{"formula": "zinc-blende GaP", "sg": "F-43m", "case": "(110) surface, 11.7 Å film", "lab value": "ionisation energy = 6.01 eV ((110) face)", "xc": "PBE0@PBE", "valence band maximum below the vacuum level [eV]": 6.10}
{"formula": "MnCoF4", "sg": "Cmm2", "case": "O substituting for F (next to 2 Co and 1 Mn), 1 in 16", "xc": "PBE", "calculated max. energy gap near EF [eV]": 0.590, "calculated E_LUMO − E_HOMO [eV]": 0.321}
{"formula": "SrCaH4", "sg": "Pmn21", "case": "(100) surface, 3.7 Å film", "xc": "PBE0@PBE", "calculated band-gap energy [eV]": 5.31}
{"formula": "monoclinic CSi₄", "sg": "#12", "case": "(010) face, d_slab = 7.0 Å", "xc": "PBE", "density of states N(E) averaged over approximately EF ± 0.2 eV [states/eV per atom]": 0.157}
{"formula": "tetragonal ReTcO₆", "sg": "#123", "case": "neutral technetium vacancy (V_Tc), supercell size: 32 atoms, reference: pure elements", "xc": "PBEsol", "remark": "doubtful", "formation enthalpy [eV]": 10.69}
{"formula": "monoclinic Lu₂TaNbO₈", "sg": "#3", "xc": "PBE", "remark": "doubtful", "cell volume per atom [Å³/atom]": 12.6}
{"formula": "tetragonal SnSi₂", "sg": "#139", "case": "(110) face, d_slab = 7.1 Å", "xc": "SCAN", "work function φ [eV]": 3.89}
{"formula": "rhombohedral Al₂CS", "sg": "#160", "case": "(11-20) face, d_slab = 10.4 Å", "xc": "PBE+D2", "electron affinity [eV]": 3.81}
{"formula": "rhombohedral Ge₂STe", "sg": "#160", "case": "(11-20) face, d_slab = 4.0 Å", "xc": "PBE", "remark": "doubtful: it includes the strain energy of another functional's geometry", "surface energy [J/m²]": 0.10}
{"formula": "trigonal Cs₂MgCdBr₆", "sg": "#164", "xc": "HSE06@PBE", "calculated band-gap energy [eV]": 4.48}
{"formula": "monoclinic PtSSe", "sg": "#11", "xc": "r²SCAN+D3(BJ)", "formation energy from the elements [eV/atom]": -0.47}
{"formula": "nickel monosilicide (NiSi)", "case": "(001) surface slab, around 11 angstroms thick, outermost nickel swapped out for palladium", "xc": "PBEsol", "calculated band-gap energy [eV]": 0.00}
{"formula": "rhombohedral TiNbC₂", "sg": "#166", "case": "boron replacing carbon (B_C), 1 out of 14", "xc": "PBEsol", "density of states N(E) averaged over approximately EF ± 0.4 eV [states/eV per atom]": 0.311}
{"formula": "delta′-niobium(III) nitride", "sg": "#194", "case": "tantalum replacing niobium (Ta_Nb), 1 out of 18", "xc": "PET-OMAD-S (machine-learned potential)", "ΔE_sub [eV]": 0.06}
{"formula": "hexagonal TaNbC₂", "sg": "#187", "xc": "PBEsol", "formation energy from the elements [eV/atom]": -0.45}
{"formula": "hexagonal indium(II) telluride (InTe)", "sg": "#194", "case": "neutral oxygen at an interstitial site (Oᵢ), 32-atom host supercell, Te-rich regime", "xc": "SevenNet-0+D3(BJ) (machine-learned potential)", "formation enthalpy [eV]": -0.61}
{"formula": "tetragonal BaSrTiSnO₆", "sg": "#82", "case": "(100) face, d_slab = 11.3 Å", "xc": "PET-OMat-S (machine-learned potential)", "surface energy [J/m²]": 0.89}
{"formula": "trigonal MgCdTe₂", "sg": "#156", "case": "antimony replacing magnesium (Sb_Mg), 1 out of 9", "xc": "LDA", "remark": "doubtful: it includes the strain energy of another functional's geometry", "ΔE_sub [eV]": 3.53}
{"formula": "Cu3Au-type Au₃Li", "case": "(111) face, d_slab = 9.2 Å", "xc": "PBEsol", "remark": "doubtful", "density of states N(E) averaged over approximately EF ± 0.2 eV [states/eV per atom]": 0.264}
{"formula": "trigonal ZrPI", "sg": "#156", "case": "atomically thin sheet, layer count 4", "xc": "PBE+D3(BJ)", "mean nearest-neighbour (NN) spacing [angstrom]": 2.695, "vertical distance between the top and bottom atoms [angstrom]": 22.20, "average interlayer spacing [angstrom]": 6.299}
{"formula": "tetragonal Sr₂HfZrO₆", "sg": "#87", "case": "(100) face, d_slab = 5.7 Å", "xc": "optB88-vdW", "remark": "doubtful: it includes the strain energy of another functional's geometry", "surface energy [J/m²]": 1.38}
{"formula": "chalcopyrite CuInSe2", "sg": "I-42d", "case": "(110) surface, 8.3 Å film", "lab value": "CuInSe2 (chalcopyrite, I-42d): electron affinity = 4.58 eV (300 K)", "xc": "PBE", "electron affinity [eV]": 4.41}
{"formula": "In2Ga4P3Sb3", "sg": "Pmm2", "case": "neutral O interstitial, 24-atom cell, from the pure elements", "xc": "SevenNet-l3i5 (machine-learned potential)", "formation enthalpy [eV]": -1.59}
{"formula": "CuPt-ordered InGaSb2", "sg": "R3m", "case": "(11-20) surface, 11.2 Å film", "xc": "PBE", "remark": "doubtful: it includes the strain energy of another functional's geometry", "surface energy [J/m²]": 0.37}